orthorhombic cobalt monoboride (CoB) (space group Pnma) by DFT (PBE) (remark: doubtful) => electronic density of states near the Fermi level (within about 0.2 eV) 0.165 states/eV per atom
W4S5Se3 (space group P3m1) by DFT (LDA) => electron effective mass 0.60 m₀
tetragonal Hf₂N₅Nb₂Ti (space group I4mm) by PET-OMAD-S (machine-learned potential) (remark: without LO-TO splitting) => highest optical phonon frequency at Γ 659 cm⁻¹
orthorhombic PbS₃Zr (space group Pnma), (010) biaxial strain, ε = -2.4% by DFT (PBE) => cell length a 9.104 Å, b-axis lattice constant 3.848 Å, cell parameter along the c axis 13.74 Å, mass per unit volume 5.446 g cm⁻³, mean NN distance 2.587 Å, shortest bond length from S to its first coordination sphere 2.507 Å; vs experiment: PbS3Zr (Pnma): a = 9.013, b = 3.766, c = 13.924 Å (diffraction, on the paper's own axes)
hexagonal Al₄NPS₃ (space group P-6m2) by PET-OMAD-S (machine-learned potential) => average volume per atom 17 Å3/atom
cubic rubidium lead iodide by DFT (PBE) => elastic constant C44 3.55 GPa, Poisson's ratio from the Hill-averaged bulk and shear moduli 0.309, polycrystalline longitudinal sound velocity 2.375 km/s, speed of sound (shear waves, polycrystal) 1.249 km/s, elastic-constant Debye temperature TD 111.2 K
orthorhombic Ge₂NbO₆Sb (space group Amm2) by DFT (PBEsol) => calculated smallest direct gap 1.758 eV
tetragonal Hf₄N₅Sc (space group I4/m), under uniaxial strain of -3% in the [110] direction, other dimensions fixed by DFT (PBEsol) => electronic density of states near the Fermi level (within about 0.2 eV) 0.248 states/eV per atom, ΔE vs. the undeformed cell 18.39 meV/atom, uniaxial tensile stress (negative in compression) -18.23 GPa
Pd4GeSi3 (space group Pm) by PET-OMat-S (machine-learned potential) (remark: without LO-TO splitting) => highest optical phonon frequency at Γ 351 cm⁻¹
AuSn2 (space group I4/mmm) by TPSS => average volume per atom 23 Å3/atom; vs experiment: AuSn2 (Pbca): volume = 23.88 Å³/atom (diffraction)
orthorhombic AlAs₃GaIn (space group Imm2) by DFT (r2SCAN) => electron effective mass 0.07 m₀
monoclinic CrCuOS (space group Pm) by DFT (PBE) (remark: doubtful: it includes the strain energy of another functional's geometry) => formation energy -0.9 eV/atom
trigonal Al₂Ge₂Sr (space group P-3m1) by RPBE => formation energy -0.4 eV/atom
fcc iridium by vdW-DF2 => B0 245 GPa; vs experiment: bulk modulus = 355 GPa (fcc)
cubic AlBiO₃, external pressure of 10 GPa by DFT (r2SCAN) (remark: doubtful) => harmonic mean of the directional hole effective masses 1.170 m₀
trigonal ordered In₀.₅Ga₀.₅P (space group P3m1) by PET-OMat-S (machine-learned potential) => modulus of rigidity (Hill average) 37.30 GPa, VRH Young's modulus 94.06 GPa, elastic constant C11 116.8 GPa, elastic constant C12 45.37 GPa, elastic constant C13 30.01 GPa, elastic constant C33 145.8 GPa
Ti3Ta3Al2C4 (space group P3m1) by MACE-MPA-0 (machine-learned potential) => lowest optical phonon frequency at Γ (imaginary shown as negative) 49.86 cm⁻¹
CoNi3Si8 (space group Pm-3m) by DFT (PBEsol) (remark: doubtful) => electronic density of states near the Fermi level (within about 0.4 eV) 0.183 states/eV per atom
orthorhombic As₃GaIn₂ (space group Cmcm), external pressure of 6 GPa by RPBE => electronic density of states near the Fermi level (within about 0.4 eV) 0.472 states/eV per atom
Br₅ClGeZn, 2D sheet by HSE06@PBE => calculated smallest direct gap 2.726 eV
ordered GeTe₀.₅Se₀.₅, 2D sheet, uniaxial strain εxx = -1%, x ∥ shortest lattice vector by RPBE => calculated smallest direct gap 0.906 eV
GaIn₅Se₆, 2D sheet by DFT (LDA) (remark: doubtful) => electron affinity χ 4.4 eV
orthorhombic SRO, [010]–[001] shear strain: +3% by DFT (PBE) => net magnetization 0.4 Bohr magnetons per atom; vs experiment: SrRuO3 (Pnma): net moment = 0.324 μB/atom (roughly, extrapolated to 0 K, by SQUID magnetometry, on a single crystal)
orthorhombic N₂O₃Si₃ (space group Cmc2₁), lattice fixed to that of Ge₃N₂O₃ by DFT (PBEsol) => calculated smallest direct gap 2.868 eV